Simulation summary

## SnGe2SiO8 (Pmmm)
r²SCAN+rVV10 results
remark: doubtful: it includes the strain energy of another functional's geometry
E_form: -2.14 eV/atom

## monoclinic HfSnSe4 (P2/m)
r²SCAN+rVV10 results
remark: doubtful: it includes the strain energy of another functional's geometry
E_form: -0.94 eV/atom

## monoclinic In4Al2P3Sb3 (Cm)
LAK results
remark: doubtful: it includes the strain energy of another functional's geometry
E_form: -0.30 eV/atom

## hexagonal WSnS4 (P-6m2)
r²SCAN+rVV10 results
remark: doubtful: it includes the strain energy of another functional's geometry
E_form: -0.51 eV/atom

## cubic AlF3 (Pm-3m)
PET-MAD-S 1.6 (machine-learned potential) results
E_form: -3.87 eV/atom
measured: AlF3 (R-3c): formation enthalpy -1504 kJ/mol, or -3.897 eV/atom (298 K)

## rhombohedral ordered Hf0.5Ti0.5O2 (R-3m)
DFT (r2SCAN) results
remark: doubtful: it includes the strain energy of another functional's geometry
E_form: -3.43 eV/atom
measured: HfTiO4 (orthorhombic alpha-PbO2 type, disordered, Pbcn): formation enthalpy -2034 kJ/mol (powder, 298 K, oxide-melt solution calorimetry with tabulated oxide enthalpies)

## rhombohedral ordered Al0.5In0.5N (R-3m)
RPBE results
E_form: -0.12 eV/atom

## rhombohedral Au5Ag2 (R-3m)
r²SCAN+rVV10 results
remark: doubtful: it includes the strain energy of another functional's geometry
E_form: -0.03 eV/atom